Calculated properties

[r2SCAN+U] He2CoFeF6 (P4/mmm): energy of formation = -1.88 eV/atom
[DFT-r2SCAN] Y₂LiPO₆ (P2₁/c, #14): density = 5.20 g/cm³, energy above competing phases = 172 meV/atom, cohesive energy = 6.15 eV/atom
[r2SCAN+rVV10] gold thallium arsenide AuTlAs (Cmce, #64): energy of formation = -0.05 eV/atom
[r2SCAN+U fit to orders, mean field] lanthanum molybdenum oxide LaMoO₃ (R3̄c, #167), transition: Néel: mean-field Néel temperature by the fit to orders = 416 K
[DFT-PBE] potassium manganese oxide KMnO₂ (I4̄2d, #122): computed band gap = 0.00 eV
[DFT-r2SCAN] CdCsAsS₃ (Ama2, #40): volume = 29.1 Å³/atom; vs measured: CdCsAsS3 (P21/c): volume = 29.41 Å³/atom (296 K, diffraction)
[DFT-PBE] manganese hafnium oxide MnHfO₃ (R3̄, #148): largest atomic moment = 4.08 μB, magnetisation = 0.00 T, lead of parallel spins over the best other order = -35.9 meV per magnetic atom
[DFT-r2SCAN] indium aluminum antimonide InAlSb₂ (P4̄m2, #115): net moment = 0.00 μB/atom
[DFT-r2SCAN] copper manganese iron sulfide Cu₂MnFeS₄ (I4̄2m, #121) (remark: the magnetic order is undecided): largest atomic moment = 3.93 μB, magnetisation = 0.05 T, size of the spin polarisation at Fermi level = 3 %, lead of parallel spins over the best other order = -206.7 meV per magnetic atom
[r2SCAN+U+rVV10] rubidium manganese chloride Rb₂MnCl₄ (I4/mmm, #139): energy of formation = -2.03 eV/atom
[DFT-PBE] TmPd5In4 (R-3m): shear modulus = 29 GPa, Young's modulus = 80 GPa
[DFT-r2SCAN] titanium oxide Ti₁₂O₇ (P312, #149): net moment = 0.00 μB/atom